DFT results

## cubic PbLa3 (No. 221)
PBE+rVV10L results
V/N: 32.3 Å^3/atom

## Ge2SbGaS5 (P3m1)
HSEsol results
calculated minimum direct band gap: 0.818 eV

## cubic caesium auride (No. 221), uniaxially strained by -2.25% along [111], zero transverse strain
optB88-vdW results
conduction-band effective mass: 0.22 m₀

## orthorhombic GaInAg2S4 (No. 40)
MACE-MPA-0 (machine-learned potential) results
ΔE_f: -0.40 eV per atom

## monoclinic Pb2ZnMg2 (No. 13), fixed Mg2ZnSn2 cell
RPBE results
remark: doubtful
DOS near E_F (about ±0.2 eV): 0.421 states/eV per atom

## cubic TiHfScNaO6 (No. 216)
DFT-PBEsol results
V/N: 12.1 Å^3/atom

## rhombohedral bismuth triselenide (No. 166), P = 1.5 GPa
MACE-MPA-0+D3(BJ) (machine-learned potential) results
V/N: 27.4 Å^3/atom
observed: Bi2Se3 (R-3m) at ambient pressure: volume 28.38 Å³/atom (diffraction)

## tetragonal Al2CuCo2 (No. 139)
DFT (r2SCAN) results
DOS near E_F (about ±0.2 eV): 0.703 states/eV per atom
DOS spin polarization near E_F: -60.18 %
maximum atom-resolved spin moment: 1.491 μ_B

## W2Rh2C (R-3m), -2.25% biaxial strain in the (0001) plane, other dimensions held
DFT-PBEsol results
mean NN distance: 2.321 Å
shortest C–neighbor distance in the first coordination shell: 2.108 Å
longest C bond length in the first coordination shell: 2.108 Å

## monoclinic Ti5Hf3Si8 (No. 6), +1.5% (001) biaxial strain, out-of-plane dimension fixed
DFT-PBE results
mean NN distance: 2.544 Å
shortest Ti–neighbor distance in the first coordination shell: 2.562 Å
longest Ti bond length in the first coordination shell: 2.837 Å

## trigonal Al6PAs3Sb2 (No. 156), P = 2 GPa
DFT-PBE results
volumetric strain: -3.017 %

## HfNbTi2O8 (Pmmm)
DFT (r2SCAN) results
V/N: 11.3 Å^3/atom

## orthorhombic PtRhO4 (No. 47), +2.4% (001) biaxial strain, out-of-plane dimension fixed
DFT-PBEsol results
DOS near E_F (about ±0.4 eV): 0.652 states/eV per atom

## tetragonal InCs2SbBrCl5 (No. 107)
PW91 results
remark: doubtful: it includes the strain energy of another functional's geometry
ΔE_f: -1.39 eV per atom

## TiWN2 (P3m1)
DFT-PBEsol results
remark: doubtful: it includes the strain energy of another functional's geometry
ΔE_f: -0.90 eV per atom

## hexagonal ScBN2 (No. 187)
DFT-PBEsol results
lowest ω_opt(Γ) (< 0 if imaginary): -731.1 cm^-1

## orthorhombic TaTiO4 (No. 65), (100) in-plane biaxial strain of +1%
DFT-PBEsol results
magnetic moment per atom: 0.11 Bohr magnetons per atom

## w-boron nitride (No. 186)
hybrid DFT (HSE06) results
calculated band gap: 6.54 eV
observed: BN (h-BN, P63/mmc): band gap 5.9 eV (approximate)

## trigonal Al2GaP3 (No. 156), (0001) in-plane biaxial strain of -0.8%
PBEsol+D3 results
harmonic mean of the directional hole effective masses: 0.293 m₀

## orthorhombic NiCoGeSi (No. 31), ε_[010] = +1.2%, uniaxial
DFT (LDA) results
lattice parameter a: 3.160 Å
lattice constant b: 5.272 Å
unit cell dimension c: 5.751 Å
ρ: 7.569 g cm⁻³
mean NN distance: 2.266 Å
shortest Ge–neighbor distance in the first coordination shell: 2.308 Å

## orthorhombic MoTi (No. 65), ε_[010] = -2.4%, uniaxial
SevenNet-l3i5 (machine-learned potential) results
ΔE vs. the undeformed cell: 3.803 meV/atom
σ (uniaxial, tension positive): -3.077 GPa

## orthorhombic MnRuO4 (No. 65)
RPBE results
remark: doubtful
magnetic moment per atom: 0.28 Bohr magnetons per atom

## GaAl3N4 (P3m1), +1.5% biaxial strain in the (0001) plane
DFT-PBEsol results
lattice parameter a: 3.177 Å
unit cell dimension c: 9.996 Å
ρ: 3.929 g cm⁻³
mean NN distance: 1.911 Å
shortest N–neighbor distance in the first coordination shell: 1.903 Å
longest N bond length in the first coordination shell: 1.971 Å

## tetragonal Ti2Na2Sb2O (No. 139), (001) in-plane biaxial strain of -1.2%
DFT-PBE results
lattice parameter a: 4.098 Å
unit cell dimension c: 17.09 Å
ρ: 4.643 g cm⁻³
mean NN distance: 2.594 Å
shortest Sb–neighbor distance in the first coordination shell: 2.899 Å
longest Sb bond length in the first coordination shell: 3.550 Å
observed: unstrained Ti2Na2Sb2O (I4/mmm): a = 4.153, c = 16.56 Å (diffraction)

## orthorhombic TiZrBa2O6 (No. 38), ε_[100] = -1%, uniaxial
DFT-PBE results
calculated band gap: 2.82 eV
observed: unstrained TiZrBa2O6 (alloy, Pm-3m): band gap 3.3 eV (diffuse reflectance)

## monoclinic WTa3C4 (No. 12), (001) in-plane biaxial strain of -3%
DFT-PBE results
V/N: 10.6 Å^3/atom

## monoclinic AlGaIn2P4 (No. 6)
PBE+D3(BJ) results
remark: doubtful: it includes the strain energy of another functional's geometry
ΔE_f: -0.34 eV per atom

## monoclinic iridium diphosphide (No. 14)
DFT-PBEsol results
remark: doubtful
harmonic mean of the directional hole effective masses: 0.408 m₀

## orthorhombic Ti2PbSrO6 (No. 38)
DFT (r2SCAN) results
lattice parameter a: 7.812 Å
lattice constant b: 5.572 Å
unit cell dimension c: 5.635 Å
ρ: 6.587 g cm⁻³

## trigonal SbGa5As6 (No. 157)
DFT-PBEsol results
ΔE_f: -0.14 eV per atom

## β-silver(I) iodide
MACE-MPA-0+D3(BJ) (machine-learned potential) results
remark: without LO-TO splitting
highest optical phonon frequency at Γ: 125 cm^-1
observed: AgI (P63mc): highest zone-centre phonon 112 cm⁻¹ (nanostructure, Raman scattering)

## rhombohedral PbSnSTe (No. 160)
LAK results
remark: doubtful: it includes the strain energy of another functional's geometry
ΔE_f: -0.38 eV per atom